First-principles data

Sc2NbZn in P4/mmm, on the lattice of Sc2ZrZn by HSE06 hybrid DFT (remark: without LO-TO splitting) → ω$_{max}$(Γ) 203 1/cm
orthorhombic GeSi$_{5}$C$_{2}$ in No. 25 by DFT (PBEsol) (remark: without LO-TO splitting) → ω$_{max}$(Γ) 647 1/cm
CaYCu2Ge2 in P-3m1 by HSEsol (remark: without LO-TO splitting) → ω$_{max}$(Γ) 223 1/cm
cubic TiNi$_{2}$ in No. 227, +0.8% [001] uniaxial strain by r2SCAN meta-GGA (remark: without LO-TO splitting) → ω$_{max}$(Γ) 410 1/cm
Heusler TiCu$_{2}$Al, -3% [110] uniaxial strain by HISS (remark: without LO-TO splitting) → ω$_{max}$(Γ) 326 1/cm
orthorhombic NbTaV in No. 74, [100]–[001] shear strain: +3% by DFT (PBEsol) (remark: without LO-TO splitting) → ω$_{max}$(Γ) 343 1/cm
tetragonal Fe$_{8}$Ga in No. 139 by DFT (PBEsol) (remark: without LO-TO splitting) → ω$_{max}$(Γ) 316 1/cm
BaInO6I in P312 by r2SCAN+D3(BJ)-ATM (remark: without LO-TO splitting) → ω$_{max}$(Γ) 697 1/cm
tetragonal LuSF in No. 129 by DFT (PBEsol) (remark: without LO-TO splitting) → ω$_{max}$(Γ) 368 1/cm
orthorhombic LaCeIr$_{2}$Ga$_{6}$ in No. 38, +2% equibiaxial strain in (001), other strain components zero by MACE-MPA-0 (machine-learned potential) (remark: without LO-TO splitting) → ω$_{max}$(Γ) 228 1/cm
hexagonal Sc$_{3}$NiGa$_{3}$Ge$_{2}$ in No. 189 by SevenNet-0 (machine-learned potential) (remark: without LO-TO splitting) → ω$_{max}$(Γ) 194 1/cm
cubic W$_{6}$GeSi in No. 200 by DFT (PBEsol) (remark: without LO-TO splitting) → ω$_{max}$(Γ) 309 1/cm
tetragonal WRu$_{3}$Al$_{2}$ in No. 123, (100) biaxial strain, ε = -2% by HSE06 hybrid DFT (remark: without LO-TO splitting) → ω$_{max}$(Γ) 423 1/cm
rock-salt BaO in Fm-3m, +0.5% biaxial strain in the (001) plane by rigid-ion Morse (force field) (remark: without LO-TO splitting) → ω$_{max}$(Γ) 276 1/cm [measured: unstrained BaO (Fm-3m): highest zone-centre phonon = 146 cm⁻¹ (infrared TO mode)]
tetragonal Li$_{7}$O$_{2}$I$_{3}$ in No. 139, with the lattice vectors of Li$_{7}$O$_{2}$Br$_{3}$ by DFT (PBEsol) (remark: without LO-TO splitting) → ω$_{max}$(Γ) 630 1/cm
orthorhombic strontium stannate in No. 74, [001]–[100] shear strain: +2.25% by r2SCAN meta-GGA (remark: without LO-TO splitting) → ω$_{max}$(Γ) 765 1/cm
hexagonal Ti$_{3}$Mo$_{3}$Ge$_{2}$Si in No. 189, +2% [0001] uniaxial strain by HSE06 hybrid DFT (remark: without LO-TO splitting) → ω$_{max}$(Γ) 445 1/cm
tetragonal Ti$_{3}$Pt$_{2}$Si in No. 123 by DFT-LDA (remark: without LO-TO splitting) → ω$_{max}$(Γ) 369 1/cm
hexagonal chromium(II) sulfide in No. 194 by r2SCAN meta-GGA (remark: not the ground state; without LO-TO splitting) → ω$_{max}$(Γ) 275 1/cm
tetragonal zinc indium selenide in No. 111, (001) biaxial strain, ε = -2% by HSE06 hybrid DFT (remark: without LO-TO splitting) → ω$_{max}$(Γ) 223 1/cm
CrAs2 in C2/m, +1.5% uniaxial strain along [001] by r2SCAN meta-GGA (remark: without LO-TO splitting) → ω$_{max}$(Γ) 357 1/cm
tetragonal Hg$_{3}$SSe$_{2}$ in No. 119 by DFT-LDA (remark: without LO-TO splitting) → ω$_{max}$(Γ) 240 1/cm
Hg5S2Te3 in I-4m2 by r2SCAN meta-GGA (remark: without LO-TO splitting) → ω$_{max}$(Γ) 230 1/cm
tetragonal MgHg$_{2}$Zn$_{2}$Se$_{5}$ in No. 119 by HSE06 hybrid DFT (remark: without LO-TO splitting) → ω$_{max}$(Γ) 314 1/cm
MgIn2SnN4 in I-42m by DFT (PBEsol) (remark: without LO-TO splitting) → ω$_{max}$(Γ) 612 1/cm
orthorhombic Li$_{3}$TaSe$_{2}$Te$_{2}$ in No. 35, +1.5% strain along [010], no Poisson relaxation by r2SCAN meta-GGA (remark: without LO-TO splitting) → ω$_{max}$(Γ) 374 1/cm
cubic Rb$_{3}$TeF in No. 221 by DFT (PBEsol) (remark: without LO-TO splitting) → ω$_{max}$(Γ) 187 1/cm
monoclinic Sr$_{2}$CAs$_{2}$ClBr in No. 8, -0.5% [010] uniaxial strain by r2SCAN meta-GGA (remark: without LO-TO splitting) → ω$_{max}$(Γ) 1120 1/cm
tetragonal Ba$_{2}$CoAuN in No. 123, 4.5 GPa by HSE06 hybrid DFT (remark: without LO-TO splitting) → ω$_{max}$(Γ) 828 1/cm
cubic HfZr$_{3}$O in No. 221 by DFT (PBEsol) (remark: without LO-TO splitting) → ω$_{max}$(Γ) 478 1/cm
tetragonal TaRh$_{2}$Al in No. 123 by DFT-LDA (remark: without LO-TO splitting) → ω$_{max}$(Γ) 349 1/cm
In4TeSeS2 in R3m by r2SCAN+D3(BJ) (remark: without LO-TO splitting) → ω$_{max}$(Γ) 262 1/cm